Computed values

Compound  Symmetry  System  Method  Remark  Result  experimental value
NbSi23O48  P1, No. 1  -  r²SCAN  -  volume 13 Å³ per atom  -
Ag2GeSe2S  Cmc21, No. 36  -  r2SCAN+rVV10  -  E_form -0.2 eV per atom  -
lithium zinc phosphide (LiZnP)  F-43m, No. 216  -  r²SCAN  -  E_form -0.7 eV per atom  -
Sn2Cs2ICl5  Amm2, No. 38  -  r2SCAN+rVV10  -  theoretical density 3.69 g/cm3; decomposition energy ΔEd (compound minus competing phases) 30 meV per atom; E_coh 3.21 eV per atom  -
Ca2Cu2Zn15 intermetallic  R-3m, No. 166  -  GGA-PBEsol  -  bulk elastic modulus 85 GPa  -
wurtzite AlN  P63mc  -  HSE  -  HSE06 hole complexity factor 2.3; smallest eigenvalue of the HSE06 hole effective mass tensor 0.39 mₑ; maximum effective mass of holes over all directions with the HSE06 hybrid functional 3.44 mₑ; minimum vertical separation between the two highest valence bands near the VBM (HSE06) 0.14 eV; assured hole Fermi surface complexity factor (HSE06) 2.3; assured hole density-of-states effective mass (HSE06) 1.65 mₑ  -
Rb2GeSe3  C2/m, No. 12  -  r2SCAN+rVV10  -  theoretical density 3.96 g/cm3; decomposition energy ΔEd (compound minus competing phases) -24 meV per atom; E_coh 3.33 eV per atom  -
V5O9  P1  -  r2SCAN+U  -  magnetic moment 0.5 μB per atom  -
Co5Al4Si  P4/mmm  (105) surface  r²SCAN  -  surface energy 2.1 J/m^2  -
LaNi4O12As3  P1, No. 1  -  r²SCAN  -  bulk elastic modulus 87 GPa  -
Ag3SbSe4  I-42m, No. 121  -  the study of doping limits (r2SCAN+rVV10, against HSE06's band edges)  -  n-type doping limit (E_CBM − EF) 0.09 eV  -
hafnium tin oxide (HfSnO3)  Pbam, No. 55  (010) slab  HSE06, as a correction to r2SCAN  -  EA (HSE06) 1.76 eV; HSE06-calculated ionization energy (IE) 5.10 eV  -
scandium carbide (Sc4C3)  I-43d, No. 220  -  HSE06 with spin-orbit coupling where it matters, over all directions  -  CBM effective mass 0.38 mₑ  -
manganese tungsten oxide (Mn3WO6)  R3, No. 146  -  r2SCAN+U  -  largest atomic magnetic moment 4.19 μB; spontaneous magnetization 0.51 T; min(E_non-FM) − EFM -33 meV per magnetic atom  ordered moment 4.2 μB (Ni3TeO6-type, for Mn, 5 K, neutron powder diffraction)
MgZn2Se3  Cc  -  r2SCAN+rVV10  -  computed smallest direct gap 2.31 eV  -
OsPt15B16  Cm  -  r²SCAN  -  shear elastic modulus 52 GPa; Young's modulus E 144 GPa  -
thorium iridium platinum boride (ThIrPt2B)  P4mm, No. 99  -  r²SCAN  -  bulk elastic modulus 209 GPa  -
FeCoPt2 intermetallic  P4/mmm, No. 123  -  r²SCAN  -  volume 14 Å³ per atom  -
silver copper selenide (AgCuSe2)  P21/c, No. 14  -  r²SCAN  -  theoretical density 6.72 g/cm3; decomposition energy ΔEd (compound minus competing phases) 78 meV per atom; E_coh 3.04 eV per atom  -
LaPSe4  P21/m, No. 11  -  G0W0@r2SCAN  -  computed Eg^QP (G₀W₀) 2.29 eV  -
cuspidine-type Ga2La4O9  -  -  HSE  -  magnetic moment 0.0 μB per atom  -
In2SbP  P-4m2  -  the study of doping limits (r2SCAN, against HSE06's band edges)  -  p-type dopability limit above the valence band edge -0.66 eV; n-type doping limit (E_CBM − EF) -0.99 eV  -
Ti4Ta2Ge5  Ibam  -  r²SCAN  -  theoretical density 8.51 g/cm3; decomposition energy ΔEd (compound minus competing phases) 46 meV per atom; E_coh 5.49 eV per atom; Fermi-level density of states 0.52 per eV per atom  -
Hf5Rh2In4  Pbam  -  r²SCAN  -  magnetic moment 0.0 μB per atom  -
barium titanium oxide (BaTi2O5)  Pnma, No. 62  -  r2SCAN+U  -  volume 14 Å³ per atom  BaTi2O5 (C2): volume 12.70 Å³/atom (293 K, diffraction)
Li12Na3RbGe4O16  I4/m, No. 87  -  r²SCAN  -  volume 11 Å³ per atom  -
HfNiAu intermetallic  I4mm, No. 107  -  r²SCAN  -  E_form -0.6 eV per atom  -
BaTe2O6  Cmcm, No. 63  Sb at the Te position (Sb_Te)  r2SCAN, against HSE06's band edges  -  acceptor level above the VBM 1.03 eV; energy separation between the deepest defect level and the nearest band edge 1.03 eV  -
PbCN2  Pnma, No. 62  N vacancy (V_N)  a hydrogen-like model (on r2SCAN+rVV10's band mass)  a hydrogen-like estimate  donor CTL below the CB minimum 0.01 eV; energy separation between the deepest defect level and the nearest band edge 0.01 eV  -
SrGa2 intermetallic  P6/mmm, No. 191  -  r²SCAN  -  equilibrium crystal shape (ECS) elongation 1; flatness of the minimum-surface-energy crystal shape 1.05; area-averaged γ of the equilibrium crystal shape (ECS) 0.85 J/m^2; formation energy of a 5-nanometer particle -0.424 eV per atom; sphericity Ψ of the equilibrium particle shape 0.92; relative area of the {0001} form in the equilibrium morphology 3.5 %  -
Th5Pb3 intermetallic  P63/mcm, No. 193  (0001) slab  r²SCAN  -  surface energy 1.1 J/m^2  -
lutetium yttrium oxide (LuYO3)  Pnma, No. 62  -  DD-r2SCANH with spin-orbit coupling  -  DD-r²SCANH Eg(min. direct) − Eg(fundamental) 0.00 eV  -